Computed values

When RbTl3Br4 (rubidium thallium bromide) (#156) is calculated with r²SCAN, the volume per atom is 39.8 Å³ per atom.
We ran r²SCAN+rVV10 on Sr2SnTe3 (strontium tin telluride) (#44) and found that its volume per atom is 35.8 Å³ per atom.
We ran vdW-DF3-opt2 on Bi2 Br3 Cu1 O2 (#111) and found that its volume per atom is 21.4 Å³ per atom.
We ran GGA-PBE on TiTaNb intermetallic (#107) and found that its volume per atom is 17.8 Å³ per atom.
We ran r²SCAN on CsGdO2 (cesium gadolinium oxide) (#166) and found that its volume per atom is 19.1 Å³ per atom.
We ran r²SCAN+U on LiFeIn4O8 (lithium iron indium oxide) (#216) and found that its volume per atom is 12.6 Å³ per atom.
Measurements on Ta2O5 (Pmmm) find a volume of 12.73 Å³/atom (diffraction). We ran r²SCAN on Ta2O5 (tantalum oxide) (#59) and found that its volume per atom is 13.8 Å³ per atom.
When Ba2CrPuO6 (barium chromium plutonium oxide) (#225) is calculated with r²SCAN+U, the volume per atom is 14.2 Å³ per atom.